Computed values

VSiSb(1 0 0) (P4/nmm), 8.8 Å thick film
functional: HSE06 hybrid DFT
remark: doubtful: it includes the strain energy of another functional's geometry
specific surface energy: 1.46 J/m^2

3R-niobium diselenide (R3m)
functional: GFN1-xTB (tight binding)
remark: doubtful: it relaxed to a cell whose proportions differ from the given one's by over 8%
electronic density of states near the Fermi level (within about 0.4 eV): 1.121 states/eV per atom

strontium calcium telluride (SrCa2Te3) (Immm), (0 1 0)-oriented surface, 16.1 Å thick film
functional: HSE06 hybrid DFT
computed E_g: 2.52 eV

Hf4RhPd intermetallic (Cmmm), (1 0 0)-oriented surface, 9.2 Å thick film
functional: r2SCAN+SOC
remark: doubtful: it includes the strain energy of another functional's geometry
specific surface energy: 1.95 J/m^2

ZrTiO4 (P2/c)
functional: rSCAN
computed E_g: 3.57 eV
observed: ZrTiO4 (alloy, Pbcn): band gap = 3.65 eV (diffuse reflectance at room temperature)

Ta2ReS5Se (Cm), sheet, 1 layer
functional: HSE06+D3(BJ)
remark: doubtful: it includes the strain energy of another functional's geometry
E_f: -0.97 eV/atom

Cu3AsSe4 (I-42m), Pd substituting for As, 1 in 4
functional: r2SCAN meta-GGA
unit-cell parameter a: 5.554 Å
lattice constant c: 11.01 Å
mean dopant-site bond length (CN = 4): 2.434 Å
relative change in mean atomic volume: -0.832 %

potassium tin sulfide (KSn2S4) (Cm)
functional: DFT (PBEsol)
reciprocal of the direction-averaged inverse hole effective mass: 2.457 m_e